Simulation summary

formula	space group	system	method	result	observed
In2Al2N3P	No. 156	-	PBEsol	volume per atom 15 Å^3/atom	-
ordered In0.25Al0.75P0.5Sb0.5	No. 35	-	PBEsol	lowest zone-center optical phonon frequency (negative if imaginary) 58.41 cm^-1; average κL at 300 K 16.31 W/m-K; Tr(κL)/3 at 300 K with zero isotopic mass variance 16.47 W/m-K	-
VCo3Al2	No. 123	+2.4% [001] uniaxial strain	LDA	calculated energy gap 0.0 eV	-
La2In2Se5S	Cm	-	rVV10	lowest zone-center optical phonon frequency (negative if imaginary) 31.84 cm^-1	-
ordered Mg0.5Cd0.5O	No. 122	-	SevenNet-0 (machine-learned potential)	G_Hill 31.33 GPa; modulus of elasticity (Hill average) 85.34 GPa; E − E(R-3m) 2.09 meV atom⁻¹; Hill-averaged Poisson ratio 0.362; vL (polycrystal) 5.472 km s⁻¹; transverse acoustic velocity vT in polycrystalline form 2.546 km s⁻¹	-
BNbO4	No. 216	-	PBEsol	lowest zone-center optical phonon frequency (negative if imaginary) 44.53 cm^-1; average electronic part of the relative permittivity 2.831; isotropically averaged refractive index n(λ → ∞) 1.683; signed birefringence (nε − nω) 0.000	-
HgZn2SeTe2	No. 44	+1% [010] uniaxial strain	PBEsol	lowest zone-center optical phonon frequency (negative if imaginary) 28.88 cm^-1	-
CsBiSTe	R3m	-	PBEsol	lattice constant a 4.343 Å; lattice parameter c 25.22 Å; density 6.066 g/cm³; average nearest-neighbor distance ⟨dNN⟩ 3.072 Å	-
Mg2Cd3Te5	R-3m	-	optB88-vdW	density of states within about 0.2 eV of the Fermi energy 0.355 states/eV per atom	-
Mg2Cd2Hg2TeS5	No. 5	-	r2SCAN	bulk modulus B 54 GPa	-
reidite (ZrSiO4)	I41/a	at 5 GPa	rigid-ion Morse (force field)	volume per atom 10 Å^3/atom	ZrSiO4 (I41/a) at ambient pressure: volume = 9.81 Å³/atom (diffraction)
Mg2HgGe	No. 225	-	SOGGA11-X	volume per atom 21 Å^3/atom	-